First-principles data

We ran PET-OMat-S (machine-learned potential) on In8TeSeS6 in Cm, No. 8 and found that its average volume per atom is 28.2 Å³/atom.

We ran PET-MAD-S 1.6 (machine-learned potential) on GaBPAs in P3m1, No. 156 and found that its average volume per atom is 16.8 Å³/atom.

When ordered Hf0.75Ti0.25O2 in Cmmm, No. 65 is calculated with GGA-PBEsol, the average volume per atom is 10.2 Å³/atom.

We ran rVV10 on ordered W0.25Mo0.75O3 in Pm, No. 6 (biaxially strained by +0.5% in the (001) plane) and found that its average volume per atom is 12.9 Å³/atom.

When wurtzite InSb in P63mc, No. 186 is calculated with GGA-PBE, the average volume per atom is 36.5 Å³/atom. Measurements on InSb (F-43m) find a volume of 34.12 Å³/atom (diffraction).

We ran GGA-PBEsol on VFeBa2O6 in Pmm2, No. 25 (-1.6% [100] uniaxial strain) and found that its average volume per atom is 12.4 Å³/atom.

When HfSi3C2Ge2 in R3m, No. 160 is calculated with PET-OMat-S (machine-learned potential), the average volume per atom is 15.2 Å³/atom.

We ran LDA on In2GaSb2Bi in Imm2 and found that its average volume per atom is 33.1 Å³/atom.

When La2V2O9 in C2/m (at 10 GPa) is calculated with GGA-PBE, the average volume per atom is 12.7 Å³/atom.

When CdAl2 in I4/mmm, No. 139 is calculated with rev-vdW-DF2, the average volume per atom is 19.1 Å³/atom.

When HfFe2CaO6 in R32, No. 155 is calculated with PET-OMat-S (machine-learned potential), the average volume per atom is 11.4 Å³/atom.

When Rh3Ge in Pm-3m, No. 221 is calculated with PET-OMat-S (machine-learned potential), the average volume per atom is 14.2 Å³/atom.